Computed values

Within DFT (PBEsol), Ni2CoGaO6 (R3) (+3% biaxial strain in the (0001) plane, other dimensions held) is found to have a net moment of 0.20 μB per atom.
RuAg2Cu3 (P3m1) (+2.4% biaxial strain in the (0001) plane) was studied in r2SCAN meta-GGA (remark: doubtful), where its net moment equals 0.18 μB per atom.
Ag3VF7 (Cm) was studied in HSE06 hybrid DFT, where its net moment equals 0.09 μB per atom.
Within r2SCAN meta-GGA, TiMnIrPt (Pmmm) (on the lattice of TiMnCoPt) (remark: doubtful: it relaxed to a cell whose proportions differ from the given one's by over 8%) is found to have a net moment of 0.95 μB per atom.
Ti2Cu3 (I4/mmm) was studied in HSE06 hybrid DFT, where its net moment equals 0.31 μB per atom.
TaMnGa (I4mm) was studied in AM05+SOC, where its net moment equals 0.18 μB per atom.
Within r²SCAN+D3(BJ), 1T-vanadium diselenide (at 0.5 GPa) is found to have a net moment of 0.36 μB per atom.
Within PBEsol+SOC, Co2NiGeSi2 (P4/mmm) is found to have a net moment of 0.13 μB per atom.
Co3As (Pm-3n) was studied in DFT (PBEsol), where its net moment equals 1.02 μB per atom.
Within DFT (PBEsol), Ti2Ir2CoCuAl2 (P-4m2) (spins 120° spiral) is found to have a net moment of 0.00 μB per atom.
Within HSE06 hybrid DFT, ErSb2O4Cl (P4/mmm) is found to have a net moment of 0.38 μB per atom.
Within DFT (PBEsol), Gd3Al (P4mm) (remark: not the ground state) is found to have a net moment of 0.00 μB per atom.
BaIrPtO6 (P312) (+1% biaxial strain in the (0001) plane, other dimensions held) was studied in r2SCAN meta-GGA, where its net moment equals 0.33 μB per atom.
Within r2SCAN meta-GGA, Fe6Ga2N (P4/mmm) (+0.8% biaxial strain in the (001) plane) is found to have a net moment of 1.66 μB per atom.
Within DFT (PBEsol), Pt2NiZn (Pmmm) (spins alternating (010) planes) is found to have a net moment of 0.00 μB per atom.
Within r²SCAN-L, Fe4Ni2AlGa (P-4m2) is found to have a net moment of 1.23 μB per atom.
Within r2SCAN meta-GGA, CoPd2 (Cmcm) is found to have a net moment of 0.94 μB per atom.
Within DFT-LDA, CuNi5Zn2 (I4/mmm) is found to have a net moment of 0.00 μB per atom.
Co4Ni3Ga (I4/mmm) (+1% biaxial strain in the (001) plane) was studied in r2SCAN meta-GGA, where its net moment equals 1.09 μB per atom.
Fe3Ge (Pm-3m) (+1% uniaxial strain along [001]) was studied in r2SCAN meta-GGA, where its net moment equals 1.97 μB per atom. Measurements on unstrained Fe3Ge (Pm-3m) find a net moment of 1.65 μB/atom (by magnetisation measurements).
NiS2O7 (P-1) was studied in HSE06 hybrid DFT, where its net moment equals 0.20 μB per atom.
K2NaUI6 (Fm-3m) was studied in SOGGA, where its net moment equals 0.30 μB per atom.
Within r2SCAN meta-GGA, Nb2MoReS8 (P3m1) is found to have a net moment of 0.18 μB per atom.
Within TASK, HfTa2TiO8 (P2/m) is found to have a net moment of 0.17 μB per atom.